Simulation summary

1. Sn3Bi12S19Cl2 (space group P31m), long dopant–dopant distance: r2SCAN+rVV10 lattice parameter a 7.075 Å, lattice parameter c 21.87 Å, d_min(Cl–Cl) 5.928 Å
2. Ta3NbO10 (space group P1), neutral O vacancy (site 8 of 10), 28-atom cell, from the pure elements: LAK (remark: doubtful: it includes the strain energy of another functional's geometry) energy of formation 6.57 eV
3. MnFeHfSi2 (space group I-4m2), neutral antisite Hf on the Fe sublattice (Hf_Fe), cell size N_atoms = 25: r2SCAN average DOS within approximately ±0.4 eV of the Fermi level 0.396 states/eV per atom, spin polarisation of the electronic states near the Fermi level -1.13 %, total magnetic moment per cell 19.99 Bohr magnetons, largest on-site spin moment 2.717 Bohr magnetons
4. κ-Zr9Mo4O3, Hf dopant on a Zr site (Hf_Zr) (14-fold site), 1 in every 18 substituted: r2SCAN substitution energy -0.03 eV
5. SrCaAuAg, (110) thin film, thickness ≈ 8 Å: PBEsol+D3(BJ) average DOS within approximately ±0.2 eV of the Fermi level 0.658 states/eV per atom
6. In2Si2P3Br3, 2D slab: HSE06 (remark: doubtful) ionisation energy 6.29 eV
7. ScHfCu (space group I4mm), neutral antisite Hf on the Sc sublattice (Hf_Sc), supercell size: 27 atoms, reference: pure elements: r2SCAN+D3(BJ) energy of formation -0.18 eV
8. KSr2RuO5 (space group Immm): r2SCAN (remark: not the ground state) largest on-site spin moment 1.731 Bohr magnetons
9. AgSbSe3 (space group C2/m), (100) face, film 6.8 angstroms in thickness: HSE12s (remark: doubtful: it includes the strain energy of another functional's geometry) surface energy γ 0.17 J/m^2
10. Ru2Co3 (space group C2/m), (100) surface, 10.9 Å film: r2SCAN average nearest-neighbour interatomic distance 2.504 Å, height difference between the highest and lowest nuclei in the film 9.964 Å, shortest interatomic distance d_min 2.486 Å
11. Ti4Ir3, (10-10) film, about 13 Å thick, with Hf for the outermost Ti: PBEsol work function φ 3.59 eV
12. YZr4Ru5 (space group P4/mmm), Hf dopant on an Y site (Hf_Y), 1 in every 4 substituted: PBEsol average DOS within approximately ±0.4 eV of the Fermi level 0.325 states/eV per atom
13. PdCuSn4 (space group Fmmm), neutral B in an interstitial position (B_i), cell size N_atoms = 24: PBEsol average DOS within approximately ±0.4 eV of the Fermi level 0.414 states/eV per atom
14. Fe2Co2Pd, (101) thin film, approximately 11 Å thick, indexed in the unit cell of the ordered structure: N12 average DOS within approximately ±0.2 eV of the Fermi level 0.884 states/eV per atom, spin polarisation of the electronic states near the Fermi level -59.53 %, largest on-site spin moment 2.850 Bohr magnetons
15. MgScTiS4 (space group Imma), Hf dopant on a Ti site (Hf_Ti), 1 in every 4 substituted: PET-OMat-S (machine-learned potential) substitution energy -0.75 eV
16. SrYPt2P2 (space group P-3m1), neutral B in an interstitial position (B_i), cell size N_atoms = 24: r2SCAN greatest distance moved by any host atom 0.445 Å
17. FeNi5 (space group P4/mmm): r2SCAN+rVV10 magnetization M 1.06 μB/atom
18. VPd3 (space group Pm-3m): PBEsol+DMFT largest long-lived d-shell local moment in the paramagnetic state 1.715 Bohr magnetons, max. instantaneous d moment 2.435 Bohr magnetons
19. Mn6FeCo3Ge6 (space group P312): PBEsol formation enthalpy -0.14 eV/atom
20. Rb2NaNbOF5 (space group I4mm), Cl dopant on a F site (Cl_F) (4-fold site), 1 in every 20 substituted: HSE06 (remark: doubtful: the average over energy may be far from the value at the Fermi level itself, and can even change the other way) average DOS within approximately ±0.4 eV of the Fermi level 0.277 states/eV per atom
21. RbGaPH (space group P3m1), Cs substituting for Rb, 1 in 9: DD-RSH-CAM calculated maximum bandgap in the neighbourhood of the Fermi energy 2.910 eV, calculated HOMO-LUMO gap 2.910 eV
22. MoO3-II (space group P21/m): HSE06 calculated maximum bandgap in the neighbourhood of the Fermi energy 3.066 eV, calculated HOMO-LUMO gap 3.066 eV [lab value: MoO3 (orthorhombic, Pnma): band gap 3.03 eV (powder, UV-vis diffuse reflectance)]
23. LaZrSi (space group P4/nmm), (100) face, film 8.5 angstroms in thickness: r2SCAN work function φ 2.95 eV
24. Hf5CN4 (space group C2/m), (110) face, film 6.0 angstroms in thickness: PBEsol work function φ 3.56 eV